{"formula": "Be2NiZnAl2", "sg": "Pm", "xc": "GGA-PBEsol", "electronic density of states near the Fermi level (within about 0.4 eV) [states/eV per atom]": 0.326}
{"formula": "2H-Se2W", "case": "-2.4% biaxial strain in the (0001) plane", "xc": "PBE+D3(BJ)", "ΔE vs. the undeformed cell [meV per atom]": 18.12, "mean in-plane stress σ_∥ (positive = tensile) [GPa]": -6.207}
{"formula": "Ti", "sg": "Im-3m", "xc": "r2SCAN+SOC", "volume [Å^3/atom]": 17.2, "expt.": "volume = 17.68 Å³/atom (298 K, diffraction)"}
{"formula": "lead gallium tantalum nitride (Pb2GaTaN4)", "sg": "#99", "case": "at 9 GPa", "xc": "HSE06@PBE", "calculated energy band gap [eV]": 0.97}
{"formula": "lithium indium germanide (LiIn2Ge2)", "sg": "#141", "xc": "WC", "remark": "doubtful", "electronic density of states near the Fermi level (within about 0.2 eV) [states/eV per atom]": 0.343}
{"formula": "ordered BiSbSe1.5Te1.5", "sg": "#8", "xc": "PBE+D3(BJ)", "E_f [eV per atom]": -0.18}
{"formula": "AsCuF4", "sg": "#65", "case": "at 12 GPa", "xc": "PET-OMat-S (machine-learned potential)", "volume [Å^3/atom]": 12.1}
{"formula": "NaLaScNbO6", "sg": "C2/m", "xc": "GGA-PBE", "calculated energy band gap [eV]": 3.10}